Calculated properties

In₂AlBP₄ (space group I4̄2m, #121) by PET-MAD-S 1.6 (machine-learned potential) → volume 20.2 Å³ per atom
K2Li2SSe (space group P4mm) by DFT (LDA) → volume 21.2 Å³ per atom
LaPtCu₄ (space group F4̄3m, #216) by hybrid DFT (HSE06) → volume 15.7 Å³ per atom
Ti₃PbB (space group Pm3̄m, #221) by LAK → volume 16.8 Å³ per atom
Ba2CaNbO6 (space group C2/m), -1.5% uniaxial strain along [100] by hybrid DFT (HSE06) → volume 15.2 Å³ per atom
LaPtAlSi2 (space group I4mm) by BLYP → volume 20.6 Å³ per atom
ordered Na₀.₅Li₀.₅AuF₄ (space group C2/m, #12), (001) in-plane biaxial strain of +2.4% by hybrid DFT (HSE06) → volume 15.3 Å³ per atom
ordered Ti₀.₅Hf₀.₅VN₂ (space group P3m1, #156) by DFT (PBEsol) → volume 11.1 Å³ per atom
ZrNb2N (space group P4/nmm) by TM → volume 15.3 Å³ per atom
Cu₄SnSb (space group P4/mmm, #123) by hybrid DFT (HSE06) → volume 16.3 Å³ per atom
TiIr3 (space group P63/mmc) by DFT (r2SCAN) → volume 14.3 Å³ per atom; vs experimental value: TiIr3 (Pm-3m): volume = 14.21 Å³/atom (diffraction)
WC-type ZrSe (space group P-6m2) by hybrid DFT (HSE06) → volume 19.7 Å³ per atom
Ba₂CrNbS₄O₂ (space group I4/mmm, #139) by MS1 (remark: not the ground state) → volume 19.6 Å³ per atom
BaOsO₃ (space group Pm3̄m, #221) by hybrid DFT (HSE06) → volume 12.7 Å³ per atom
Mg₆Hf₂ZrIn₃ (space group C2/m, #12), 8 GPa by DFT (r2SCAN) → volume 19.3 Å³ per atom
Sc₂TiNbGe₂ (space group P4̄m2, #115) by DFT (r2SCAN) → volume 18.7 Å³ per atom